First-principles data

NbHfSiGe (Pmmm) (at 10 GPa) was studied in GGA-PBEsol, where its mass density equals 9.762 g/cm3, its average nearest-neighbor distance equals 2.613 Å and its average nearest-neighbor distance at the 12-coordinate Hf site equals 2.846 Å.
Within GGA-PBE, the tungsten cobalt silicide WCoSi (Amm2, orthorhombic) is found to have a mass density of 12.12 g/cm3, an average nearest-neighbor distance of 2.424 Å, a lattice parameter along the a axis of 7.567 Å, a b-axis lattice constant of 4.843 Å, a c lattice constant of 8.097 Å and an avg. 1NN shell distance (Co site) of 2.467 Å.
Within GGA-PBE, SrPbSi2O6 (P4/mmm) is found to have a mass density of 7.194 g/cm3, an average nearest-neighbor distance of 2.008 Å, a lattice parameter along the a axis of 3.720 Å, a c lattice constant of 7.458 Å and an average nearest-neighbor distance at the 6-coordinate Si site of 1.861 Å.
Within GGA-PBEsol, the silver manganese fluoride Ag2MnF4 (Fmmm, orthorhombic) is found to have a mass density of 5.690 g/cm3, an average nearest-neighbor distance of 2.075 Å, a lattice parameter along the a axis of 5.968 Å, a b-axis lattice constant of 5.977 Å, a c lattice constant of 11.35 Å and an average nearest-neighbor distance at the 9-coordinate Ag site of 2.738 Å.
When GaLuO3 (phase not stated) is measured, the density is 8.8 g/cm³. Within GGA-PBEsol, GaLuO3 (Imm2) is found to have a mass density of 8.848 g/cm3, an average nearest-neighbor distance of 1.991 Å, a lattice parameter along the a axis of 3.201 Å, a b-axis lattice constant of 11.12 Å, a c lattice constant of 6.173 Å and an avg. 1NN shell distance (Lu site) of 2.227 Å.
AuInPtSn (F-43m) was studied in GGA-PBE, where its mass density equals 12.80 g/cm3, its average nearest-neighbor distance equals 2.976 Å, its lattice parameter along the a axis equals 6.872 Å and its average nearest-neighbor distance at the 8-coordinate In site equals 2.976 Å.
GeSc3SbSe7 (P3m1) was studied in rVV10, where its mass density equals 4.806 g/cm3, its average nearest-neighbor distance equals 2.739 Å, its lattice parameter along the a axis equals 3.969 Å, its c lattice constant equals 22.34 Å and its average nearest-neighbor distance at the 6-coordinate Sc site equals 2.768 Å.
Sn2Zr2CGe3 (R3m, rhombohedral) was studied in r2SCAN meta-GGA, where its mass density equals 5.434 g/cm3, its average nearest-neighbor distance equals 2.472 Å, its lattice parameter along the a axis equals 4.056 Å, its c lattice constant equals 41.82 Å and its average nearest-neighbor distance at the 4-coordinate Zr site equals 2.538 Å.
Hg2STe (R-3m) was studied in GGA-PBEsol, where its mass density equals 9.846 g/cm3, its average nearest-neighbor distance equals 2.823 Å, its lattice parameter along the a axis equals 4.018 Å, its c lattice constant equals 20.29 Å and its minimum nearest-neighbour distance for Hg equals 2.772 Å.
In the lab, Sc3InC (Pm-3m) shows a = 4.54 Å (powder). Within GGA-PBEsol, antiperovskite Sc3InC is found to have a mass density of 4.771 g/cm3, an average nearest-neighbor distance of 2.436 Å, a lattice parameter along the a axis of 4.499 Å and an average nearest-neighbor distance at the 12-coordinate In site of 3.181 Å.
As measured, WC (Fm-3m) has a = 4.22 Å (cubic, powder, X-ray diffraction). As measured, WC (simple hexagonal, P-6m2) has a density of 15.7 g/cm³. Within GGA-PBEsol, the tungsten carbide WC (Fm-3m, cubic) is found to have a mass density of 15.81 g/cm3, an average nearest-neighbor distance of 2.175 Å, a lattice parameter along the a axis of 4.350 Å and an average nearest-neighbor distance at the 6-coordinate W site of 2.175 Å.
As measured, Sc (P63/mmc) has a density of 2.99 g/cm³ (α, 293 K) and a = 3.309, c = 5.268 Å (hcp). hcp Sc (P63/mmc) was studied in GGA-PBEsol, where its mass density equals 3.157 g/cm3, its average nearest-neighbor distance equals 3.168 Å, its lattice parameter along the a axis equals 3.279 Å, its c lattice constant equals 5.079 Å and its average nearest-neighbor distance at the 12-coordinate Sc site equals 3.223 Å.